DFT results

PBEsol run on ZrGeSb [No. 129] finished: theoretical energy band gap = 0.00 eV
LC-ωPBE run on GaBP₂ [No. 115], under an applied pressure of 8 GPa finished: theoretical energy band gap = 5.36 eV
HISS run on HfIr₂ [No. 65] finished: theoretical energy band gap = 0.00 eV
r2SCAN+rVV10 run on TiMo₃ [No. 71] finished: theoretical energy band gap = 0.00 eV
r2SCAN+rVV10 run on AlSc₃O₆ [No. 146] finished: theoretical energy band gap = 4.92 eV
DD-RSH-CAM run on SbF₃ [No. 40] finished: theoretical energy band gap = 7.54 eV [experiment: optical gap 4.3 eV (UV-vis-NIR absorption edge)]
HISS run on BiTeS₂ [No. 5] finished: theoretical energy band gap = 1.25 eV
LDA run on SbS2 [C2/m], -1% biaxial strain in the (001) plane finished: theoretical energy band gap = 0.26 eV
HSE06 run on AgZnPO₄ [No. 82], ε_biax = +1.6% in the (001) plane finished: theoretical energy band gap = 3.78 eV
HSE06 run on ordered Mg₀.₇₅Zn₀.₂₅O [No. 25], ε_biax = +1.5% in the (001) plane finished: theoretical energy band gap = 3.56 eV
MS-B86bl run on Sr₄Au₄As₃P [No. 44], (001) plane strained biaxially by -1.5%, remaining dimensions unchanged finished: theoretical energy band gap = 0.30 eV
r2SCAN+rVV10 run on Pt₃TeS₂Se₃ [No. 8] finished: theoretical energy band gap = 0.00 eV
MS2 run on Al₃NP₂ [No. 44], under an applied pressure of 20 GPa finished: theoretical energy band gap = 0.19 eV
PBEsol+DMFT run on AlCo₂Ni [No. 123] finished: theoretical energy band gap = 0.00 eV
sX-LDA run on B₃PAsSb [No. 156], under an applied pressure of 8 GPa finished: theoretical energy band gap = 0.64 eV
HISS run on TiS₃ [No. 11] finished: theoretical energy band gap = 1.47 eV [experiment: band gap 1.0 eV]
HISS run on ZnGaAlSeS2Te [P1] finished: theoretical energy band gap = 2.90 eV
HSE06+D3(BJ) run on Ti₄Ta₄Se₃S [No. 107] finished: theoretical energy band gap = 0.00 eV
WC run on Zn₂Sc₂Zr [No. 139], in the Mg₂Sc₂Zr lattice finished: theoretical energy band gap = 0.00 eV
r2SCAN run on Mg₄NiRh [No. 65], ε_biax = -3% in the (010) plane finished: theoretical energy band gap = 0.00 eV
DD-r2SCANH run on BaTiN₂ [No. 122] finished: theoretical energy band gap = 3.01 eV
revTPSS run on IrAgCu2 [P2/m] finished: theoretical energy band gap = 0.00 eV
WC run on GaAl3N4 [P-43m] finished: theoretical energy band gap = 3.35 eV [experiment: Al0.75Ga0.25N (alloy, wurtzite, P63mc): band gap 5.25 eV (film, 300 K, deep-UV photoluminescence)]
optB88-vdW run on PtAu₃ [No. 12], ε_biax = +1.2% in the (001) plane finished: theoretical energy band gap = 0.00 eV